| compound | symmetry | case | expt. | theory | remark | result |
|---|---|---|---|---|---|---|
| Sr-Rh-Pt-Sn compound SrRhPtSn2 | P4/nmm, No. 129 | - | - | DFT-r2SCAN | - | crystal density 9.16 g/cm^3; decomposition energy (negative if stable) -25 meV/atom; cohesive energy per atom 4.68 eV atom⁻¹; DOS(EF) 0.40 per eV per atom |
| Fe-Co-Ga compound FeCo3Ga4 | P4/mmm, No. 123 | - | - | DFT-r2SCAN | - | magnetization M 0.00 μB per atom |
| barium hafnium oxide Ba4Hf3O10 | I4/mmm, No. 139 | start: r²SCAN | - | G0W0 from r²SCAN | - | G0W0-corrected r2SCAN minimum direct band gap 5.87 eV; energy of the minimum direct gap above Eg in r²SCAN-based G₀W₀ 0.13 eV |
| yttrium gold sulfide Y2AuS | Cmcm, No. 63 | (010)-oriented surface | - | DFT-r2SCAN | - | adsorption energy E_ads of H at the r2SCAN level 0.06 eV; adsorption energy E_ads of S at the r2SCAN level -1.61 eV; E_ads(H) − E_ads(S) (r2SCAN) 1.67 eV |
| Nd-Rh-In compound Nd2Rh4In3 | Cmce, No. 64 | (021)-oriented surface | - | DFT-r2SCAN | - | work function Φ 3.42 eV |
| Cu2In2SeS3 | C2 | - | - | r²SCAN+rVV10 | - | magnetization M 0.00 μB per atom |
| PdSe | P63/mmc | - | PdSe (P42/mbc): volume = 19.50 Å³/atom (153 K, diffraction) | r²SCAN+rVV10 | - | volume per atom 18.1 Å^3/atom |
| zircon-type VHoO4 | - | - | - | r²SCAN+rVV10 | - | energy of the self-trapped hole level above the valence band maximum 0.82 eV; EST (hole) 0.286 eV |
| WC-type VN | P-6m2, No. 187 | (10-10)-oriented surface | - | DFT-PBEsol | - | surface energy per unit area 3.52 J/m2 |
| Pa-Os-Al compound PaOsAl2 | P2_1/m, No. 11 | neutral point defect V_Al, Al-rich | - | DFT-r2SCAN | - | formation energy E_f 2.17 eV |
| K-Au-In compound KAu6In4 | P-6m2, No. 187 | - | - | r²SCAN+rVV10 | - | volume per atom 21.7 Å^3/atom |
| cesium silver tantalum sulfide Cs2AgTaS4 | Fddd, No. 70 | - | - | DD-r²SCANH with spin-orbit coupling | - | theoretical band gap 4.58 eV |
| yttrium tin carbide Y3SnC | Pm-3m, No. 221 | - | - | r²SCAN+rVV10 | - | crystal density 5.71 g/cm^3; cohesive energy per atom 5.65 eV atom⁻¹; DOS(EF) 0.432 per eV per atom |
| RbMn4Se8 | R-3m | - | - | DFT-r2SCAN | - | bulk modulus 19 GPa |
| Sc2Ti2O7 | I-4 | - | - | r²SCAN+rVV10 | - | CB to CB+1 separation ΔE at the CBM k-point 0.20 eV; minimum splitting between the top two valence bands near the VBM 0.17 eV; minimum eigenvalue of the hole effective-mass tensor 1.20 m0; mh* along the heaviest direction 1.75 m0; abs(Ev↑ − Ev↓) 0.00 eV; energy separation between the highest and second-highest valence bands at the VBM k-point 0.26 eV |
| pyrochlore La2Hf2O7 | Fd-3m | (110) surface | - | DFT-r2SCAN | - | surface energy per unit area 1.42 J/m2 |
| tantalum vanadium carbide Ta2V3C4 | C2/m, No. 12 | point defect C_i | - | DFT-r2SCAN | - | E_bind (single C interstitial) 0.42 eV; change in cell volume induced by one extra carbon atom 5.1 Å³; net spin moment change of the simulation cell after inserting one carbon atom 0.00 μB |
| Sn9S8C7N8F8 | Cm, No. 8 | spin polarisation off | - | HSE06+D3 | - | theoretical band gap 3.06 eV |
| strontium zinc oxide Sr3ZnO | Pm-3m, No. 221 | - | - | DFT-r2SCAN | - | ΔHf -1.20 eV atom⁻¹ |
| magnesium manganese oxide MgMn2O4 | I4_1/amd, No. 141 | - | - | DFT-r2SCAN | - | ΔHf -2.36 eV atom⁻¹ |
| Y4TlS2 | Cmcm | - | - | r²SCAN+rVV10 | - | crystal density 5.96 g/cm^3; decomposition energy (negative if stable) 3 meV/atom; cohesive energy per atom 5.23 eV atom⁻¹; DOS(EF) 0.60 per eV per atom |
| V-Ni compound V12Ni | R-3m, No. 166 | - | - | DFT-r2SCAN | the magnetic order is undecided | magnetization M 0.09 μB per atom |
| Pd-Sn compound Pd8Sn | I4/mmm, No. 139 | - | - | DFT-r2SCAN | - | bulk modulus 178 GPa |
| SrIrIn2 | Cmcm | (010) surface, slab: large | - | the study of adsorption in HSE06 (starting from r²SCAN's structures) | - | nitrogen adsorption energy calculated with the HSE06 hybrid functional 0.87 eV; oxygen adsorption energy calculated with the HSE06 hybrid functional -0.61 eV; HSE06 adsorption energy difference ΔE_N* − ΔE_O* 1.48 eV |
| Hg-Tl compound Hg3Tl | Pm-3m, No. 221 | (111)-oriented surface | - | DFT-r2SCAN | - | r2SCAN molecular adsorption energy of H2O -0.20 eV |
| Mn-Pt compound Mn3Pt | P6_3/mmc, No. 194 | - | Mn3Pt (Pm-3m): bulk modulus = 111 GPa | DFT-r2SCAN | - | bulk modulus 120 GPa |
| Zr2As3Se | P4/nmm, No. 129 | - | - | DFT-r2SCAN | - | volume per atom 19.6 Å^3/atom |
| hcp Mg | - | (20-21)-oriented surface | Mg (P63/mmc): mean surface energy = 0.79 J/m² | r²SCAN+rVV10 | - | surface energy per unit area 0.81 J/m2 |
| In2Al4O9 | P-3c1 | interstitial Na | - | DFT-r2SCAN | with one Al atom pushed out of its site, may include the filling of a band, with the framework broken | E_bind (single Na interstitial) -2.87 eV |
| Sr-Zn-Al compound Sr2Zn2Al | Immm, No. 71 | (013)-oriented surface | - | DFT-r2SCAN | - | surface energy per unit area 0.61 J/m2 |
| barium magnesium iridium oxide Ba5MgIr4O18 | P1, No. 1 | - | - | DFT-r2SCAN | - | modulus of elasticity in shear 24 GPa; Young's modulus E 59 GPa |
| Lu5Si3C | P6_3/mcm, No. 193 | - | - | DFT-r2SCAN | - | crystal density 8.94 g/cm^3; decomposition energy (negative if stable) 29 meV/atom; cohesive energy per atom 5.53 eV atom⁻¹; DOS(EF) 0.59 per eV per atom |